Calculated properties

TlInSn2S4 (thallium indium tin sulfide) (space group C2/m) / r²SCAN+rVV10 (remark: without LO-TO splitting) / top zone-centre optical mode: 286 cm^-1
CsTaWO6 (space group Cm) / DFT-r2SCAN (remark: without LO-TO splitting) / top zone-centre optical mode: 976 cm^-1
In2Sn17 (space group P1) / r²SCAN+rVV10 (remark: without LO-TO splitting) / top zone-centre optical mode: 199 cm^-1
spinel zinc gallate / DFT-r2SCAN (remark: without LO-TO splitting) / top zone-centre optical mode: 709 cm^-1 [experimental value: highest zone-centre phonon = 714 cm⁻¹ (Raman)]
GeI2 (space group R-3m) / r²SCAN+D4 (remark: without LO-TO splitting) / top zone-centre optical mode: 175 cm^-1
antifluorite sodium sulfide (space group Fm-3m) / r²SCAN+rVV10 (remark: without LO-TO splitting) / top zone-centre optical mode: 218 cm^-1
zinc blende lithium fluoride / DFT-r2SCAN (remark: without LO-TO splitting) / top zone-centre optical mode: 454 cm^-1 [experimental value: LiF (Fm-3m): highest zone-centre phonon = 305.2 cm⁻¹]
thallium tetrachloroaurate (space group C2/c) / r²SCAN+rVV10 (remark: without LO-TO splitting) / top zone-centre optical mode: 357 cm^-1
CsNaHfO3 (cesium sodium hafnium oxide) (space group I4mm) / DFT-r2SCAN (remark: without LO-TO splitting) / top zone-centre optical mode: 709 cm^-1
cotunnite-type zirconia (space group Pnma) / DFT-r2SCAN (remark: without LO-TO splitting) / top zone-centre optical mode: 691 cm^-1 [experimental value: ZrO2 (monoclinic, P21/c): highest zone-centre phonon = 753 cm⁻¹ (powder, Raman spectroscopy)]
ZnHfF6 (zinc hafnium fluoride) (space group P42/m) / DFT-r2SCAN (remark: without LO-TO splitting) / top zone-centre optical mode: 623 cm^-1
post-aragonite SrCO3 (space group Pmmn) / DFT-r2SCAN (remark: without LO-TO splitting) / top zone-centre optical mode: 1483 cm^-1 [experimental value: SrCO3 (Pnma): highest zone-centre phonon = 1546 cm⁻¹ (298 K, Raman spectroscopy)]